First-principles data

Cd₂VAsO₇ (C2/m), ordered, space group C2/m, 0% unlike pairs; DFT-LDA; average volume per atom: 13.5 Å³ per atom
GaSbTe₃ (R3m); PBE+D3(BJ); ρ: 6.672 g/cc; ⟨d_NN⟩: 2.901 angstrom; lattice constant a: 4.125 angstrom; average distance from the Ga site to its 6 nearest neighbors: 2.884 angstrom
In₃Ga₂Sb₅ (R3m); MACE-MPA-0 (machine-learned potential); ΔE_f: -0.12 eV atom⁻¹
AlBN₂ (P-4m2), +2.4% [100]/[001] shear strain; GW (G0W0@PBE); theoretical bandgap: 4.50 eV
ScN (P6₃mc), lattice fixed to that of GaN; DFT (PBEsol); lowest ω_opt(Γ) (< 0 if imaginary): 122.2 cm-1; mean high-frequency relative permittivity: 6.888; long-wavelength index of refraction (isotropic average): 2.624; linear birefringence (e-ray index minus o-ray index): 0.055 [expt.: ScN (Fm-3m): electronic permittivity = 8.3 (film, spectroscopic ellipsometry); unstrained ScN (Fm-3m): refractive index = 2.46]
bcc Na; DFT (PBEsol); density of states N(E) averaged over approximately E_F ± 0.2 eV: 0.453 states/eV per atom; mean carrier speed at the Fermi energy: 10.89 10⁵ m/s; Voigt–Reuss–Hill shear modulus: 2.85 GPa; Young's modulus E in the Hill approximation: 7.62 GPa; elastic constant C11: 8.80 GPa; elastic constant C12: 7.38 GPa [expt.: shear modulus = 2.52 GPa (bcc), Young's modulus = 6.8 GPa (bcc, 298 K), C11 = 7 GPa (single crystal, 300 K), C12 = 6.1 GPa (bcc, single crystal, 298 K)]
Sn2BiNbO6, sheet, +0.8% biaxial strain in its plane; r2SCAN meta-GGA; valence band maximum below the vacuum level: 5.82 eV
Hf₄ZrC₄N (R3m); MACE-MPA-0 (machine-learned potential); Voigt–Reuss–Hill shear modulus: 194.1 GPa; Young's modulus E in the Hill approximation: 473.0 GPa; elastic constant C11: 541.3 GPa; elastic constant C12: 152.8 GPa; elastic constant C13: 152.9 GPa; elastic constant C33: 518.6 GPa
LiFe₆Ga₄ (R-3m), (0001) biaxial strain, ε = -1.5%; DFT (PBEsol); density of states N(E) averaged over approximately E_F ± 0.4 eV: 0.567 states/eV per atom; spin polarisation near the Fermi level: -28.18 %; maximum local spin moment: 1.938 μ_B; mean in-plane normal stress in the tension-positive convention: -6.295 GPa
NbSnS2Se2 (P-6m2); DFT-LDA (remark: doubtful: it includes the strain energy of another functional's geometry); ΔE_f: -0.56 eV atom⁻¹
InBN2 (R3m); DFT (PBE); electron effective mass: 0.18 mₑ
Mg₂AuGe (F-43m); DFT (PBE); lowest ω_opt(Γ) (< 0 if imaginary): 52.27 cm-1
Hg₂SeTe (Amm2), lattice fixed to that of Cd₂SeTe; MS2; density of states N(E) averaged over approximately E_F ± 0.2 eV: 0.319 states/eV per atom; mean carrier speed at the Fermi energy: 7.093 10⁵ m/s
BaTiO₃ (Pm-3m), lattice fixed to that of PbTiO₃; SevenNet-l3i5 (machine-learned potential); bulk elastic modulus: 201 GPa [expt.: unstrained BaTiO3 (cubic perovskite, Pm-3m): bulk modulus = 200 GPa]
GeSb2Te4, sheet, -1% uniaxial strain along a shortest lattice vector; HSE06@PBE (remark: doubtful: the step to a band edge, which was taken from another method's bands, may not hold here); valence band maximum below the vacuum level: 5.07 eV
WMo2 (P-3m1), +1.2% uniaxial strain along [0001]; EAM (force field); average volume per atom: 15.9 Å³ per atom
fcc Pd; optB88-vdW; elastic constant C44: 71.72 GPa; Poisson's ratio ν_H in the Hill approximation: 0.375; longitudinal sound speed in the polycrystalline material: 4.511 km s⁻¹; polycrystalline transverse sound velocity: 2.020 km s⁻¹; Debye temperature Θ_D from the average sound velocity: 272.5 K [expt.: C44 = 72 GPa (fcc, 300 K), Poisson's ratio = 0.39 (296 K, annealed), longitudinal speed of sound = 4540 m/s (fcc, 293 K), transverse speed of sound = 1900 m/s (fcc), Debye temperature = 274 K (low-temperature value)]
ZrTiN₂ (P4/mmm); PET-MAD-S 1.6 (machine-learned potential); ΔE_f: -1.91 eV atom⁻¹
RhCuAl₂ (Fm-3m), +2.25% [001]/[110] shear strain; DFT (PBE) (remark: doubtful); shearing stress (τ): 2.033 GPa
In₂AlB₃P₆ (P-6); rev-vdW-DF2; ρ: 3.182 g/cc; ⟨d_NN⟩: 2.010 angstrom; lattice constant a: 6.355 angstrom; c lattice constant: 7.086 angstrom; mean distance between the P site and its first-shell neighbors: 1.910 angstrom
Ag₂CdGeSe₄ (C2); DFT (PBEsol); theoretical bandgap: 0.00 eV
Ti2SiGe (Pmma); DFT (PBEsol); ΔE_f: -0.43 eV atom⁻¹
Cu₂ScAlO₄ (P-3m1); PBEsol+U; theoretical E_g^dir: 2.691 eV
Y3Sc2InN6 (P3m1), -0.5% biaxial strain in the (0001) plane; DFT (PBE); lattice constant a: 3.353 angstrom; c lattice constant: 16.36 angstrom; ρ: 5.792 g/cc; ⟨d_NN⟩: 2.351 angstrom; shortest bond length from Y to its first coordination sphere: 2.382 angstrom; maximum first-shell bond length around yttrium: 2.423 angstrom